Te<sub>4</sub>VW [P-6m2]
functional: r2SCAN+rVV10
lowest optical phonon at the zone centre (negative if imaginary): 21.97 cm⁻¹

AuGaV [P-62m], using the VIrGa cell parameters
functional: PBEsol
calculated band gap: 0.00 eV

B19 PtV, uniaxial strain ∥ [001]: +4.5%
functional: PBEsol
lowest optical phonon at the zone centre (negative if imaginary): 91.27 cm⁻¹

α-Ti
functional: r2SCAN
density of states within about 0.2 eV of the Fermi level: 0.932 states/eV per atom
mean Fermi velocity: 3.113 10⁵ m/s
Drude plasma energy (mean over directions): 3.910 eV
Drude plasma energy (in the basal plane): 3.844 eV
Drude plasma energy (along c): 4.038 eV
resistivity times mean free path, ρλ (mean over directions): 12.02 10⁻¹⁶ Ω m²
lab value: plasma energy = 2.52 eV (Drude fit by eye to infrared optical constants)

zinc-blende GaP [F-43m]
functional: AFQMC
bulk modulus: 96 GPa
lab value: bulk modulus = 88.7 GPa

Ba<sub>2</sub>InSr [P4/mmm]
functional: PET-OMat-S (machine-learned potential)
volume: 49.7 Å³/atom

Hf2PtS3Se3 [P3m1]
functional: rVV10
electron effective mass: 0.46 m_e

Hf4V2CN [P-3m1]
functional: r2SCAN
volume: 15.8 Å³/atom

ordered In<sub>0.5</sub>Ga<sub>0.5</sub>AsO<sub>4</sub> [Immm]
functional: mBJ
electron effective mass: 0.31 m_e

CuRh2 [P-3m1]
functional: HSE06
density of states within about 0.2 eV of the Fermi level: 0.713 states/eV per atom
mean Fermi velocity: 5.359 10⁵ m/s

As<sub>2</sub>BeCs<sub>4</sub> [R-3m], using the Cs<sub>4</sub>BeP<sub>2</sub> cell parameters
functional: DD-RSH-CAM+SOC
calculated band gap: 2.23 eV

ordered In<sub>0.5</sub>Ga<sub>0.25</sub>Al<sub>0.25</sub>P [I-4]
functional: PBEsol
static dielectric constant: 12.8

Hf<sub>6</sub>N<sub>2</sub>O [P-31m], under an applied pressure of 2.5 GPa
functional: r2SCAN
volume: 15.1 Å³/atom

V2MoAl [P42/mmc]
functional: PET-OMAD-S (machine-learned potential)
volume: 13.9 Å³/atom

Sc6As2PSe3 [C2/m], +1.2% uniaxial strain along [100]
functional: PET-OMat-S (machine-learned potential)
lowest optical phonon at the zone centre (negative if imaginary): 91.31 cm⁻¹

BiO<sub>3</sub>Sb [Pna2<sub>1</sub>], uniaxial strain ∥ [100]: +1.5%
functional: PBEsol
volume: 17.2 Å³/atom

Te<sub>2</sub>V [P6<sub>3</sub>mc]
functional: HSE06+D3(BJ)
magnetic moment: 0.53 μB/atom

AgRh<sub>2</sub>Sc [P4/mmm]
functional: HSE06
lowest optical phonon at the zone centre (negative if imaginary): 97.91 cm⁻¹

AgAu<sub>2</sub> [I4/mmm]
functional: HSE06
density of states within about 0.2 eV of the Fermi level: 0.242 states/eV per atom
mean Fermi velocity: 13.38 10⁵ m/s

CdPb<sub>2</sub>SnTe<sub>4</sub> [R3m], uniaxial strain ∥ [0001]: -1%
functional: r2SCAN
lattice constant a: 4.533 Å
lattice constant c: 43.61 Å
density: 7.420 g/cm³
mean distance to the nearest neighbour: 3.161 Å
shortest distance from Pb to its first shell of neighbours: 3.230 Å
longest distance from Pb to its first shell of neighbours: 3.264 Å

ε-Co<sub>3</sub>N, uniaxial strain ∥ [0001]: +1.5%
functional: r2SCAN
density of states within about 0.2 eV of the Fermi level: 0.950 states/eV per atom
spin polarisation near the Fermi level: -71.53 %
largest spin moment on one atom: 1.317 μB
energy relative to the unstrained cell: 1.303 meV/atom
uniaxial stress, positive in tension: 2.810 GPa

SiC [P-6m2], +1% uniaxial strain along [11-20]
functional: r2SCAN+rVV10
energy relative to the unstrained cell: 2.100 meV/atom
uniaxial stress, positive in tension: 4.813 GPa

Ca<sub>2</sub>Pt<sub>3</sub>Rh [R-3m]
functional: SCAN+rVV10
calculated band gap: 0.00 eV

Mg<sub>2</sub>NiSc<sub>2</sub> [I4/mmm], (001) in-plane biaxial strain of -2%
functional: r2SCAN
remark: doubtful
energy relative to the unstrained cell: 2.729 meV/atom

AlCu<sub>4</sub>Mg [F-43m]
functional: HSE06
lowest optical phonon at the zone centre (negative if imaginary): 63.87 cm⁻¹

BrCl<sub>2</sub>OV [C2/m], using the TaOCl<sub>2</sub>Br cell parameters
functional: rVV10
remark: without LO-TO splitting
highest zone-center phonon: 424 cm-1

GaInO<sub>4</sub>Zn [R3m], uniaxial strain ∥ [11-20]: -3%
functional: optPBE-vdW
calculated band gap: 1.06 eV
lab value: unstrained GaInO4Zn (R-3m): band gap = 3.27 eV (powder, optical gap)

ordered Na<sub>0.75</sub>Li<sub>0.25</sub>HSe [P1]
functional: HSEsol
calculated band gap: 3.63 eV

ordered Ta<sub>0.5</sub>Nb<sub>0.5</sub>PtPd<sub>4</sub> [C2/m], +4.5% strain along the [100] axis, no transverse cell relaxation
functional: mBEEF
density of states within about 0.4 eV of the Fermi level: 0.634 states/eV per atom

MgO<sub>3</sub>Si ilmenite, uniaxial strain ∥ [1-100]: +1.5%
functional: r2SCAN
remark: without LO-TO splitting
highest zone-center phonon: 797 cm-1
lab value: unstrained MgO3Si (R-3): highest zone-centre phonon = 802 cm⁻¹ (powder, 293 K, Raman spectroscopy)

AgZn2AlSO3 [Cm]
functional: PBEsol
remark: doubtful
static dielectric constant: 10.7

BaIn<sub>2</sub> [Imma], (001) in-plane biaxial strain of -0.75%
functional: HSE06
calculated band gap: 0.00 eV